Crystal	Space group	Functional	Remark	Calculated VBM–CBM gap [eV]	observed
monoclinic Cu4AuSc5O10	C2/m, no. 12	HSE06	-	3.50	-
RbYSe2	R-3m	HSE06	-	2.78	-
tetragonal Zn4SiTe6	P-42m, no. 111	HSE06	-	1.56	-
orthorhombic LiOH	P2_12_12_1, no. 19	r²SCAN	-	5.46	-
monoclinic AlWN3	Cc, no. 9	HSE06	-	2.89	-
CsCl-type CsH	-	r²SCAN	-	3.18	CsH (Fm-3m): band gap 4.4 eV (at zero pressure)
trigonal CdGa2HfN4	P3m1, no. 156	HSE06	-	2.24	-
Li5ReO6	C2/m	HSE06	-	3.62	-
TlSc2PS2	P-3m1	HSE06	-	0.65	-
rhombohedral Pb2CdTeO6	R-3, no. 148	HSE06	-	3.37	-
monoclinic CsAu(BrO3)4	C2, no. 5	r²SCAN	-	2.54	-
monoclinic SrAl2S4	P2_1, no. 4	HSE06	-	4.96	-
CdCl2	R-3m	evGW0	-	5.90	band gap 6.4 eV (single crystal, near-normal-incidence reflectance)
tetragonal KLaBe4N4	I4/mcm, no. 140	HSE06	-	2.86	-
tetragonal Sr2DyCu3O6	P4/mmm, no. 123	r²SCAN	4f levels left out	0.45	-
tetragonal La3BiO4I4	P4mm, no. 99	r²SCAN	-	2.96	-
CsCl-type RuGa	-	PBE	-	0.00	-
triclinic LiAlS2	P1, no. 1	DD-RSH-CAM	-	5.21	-
hexagonal BeWN2	P6_3mc, no. 186	HSE06	-	1.88	-
β-AgI	P6_3mc, no. 186	r2SCAN+rVV10	-	1.79	band gap 2.8 eV
tetragonal Ti5NiSb2	I4/mcm, no. 140	r²SCAN	-	0.00	-
monoclinic CsCu3O2	P2_1/m, no. 11	HSE06	-	2.23	-
orthorhombic antiperovskite Ca3SiO	Pnma, no. 62	r2SCAN+rVV10	-	0.27	band gap 0.87 eV (powder, diffuse reflectance)
portlandite Ca(OH)2	-	DD-r2SCANH	-	8.41	-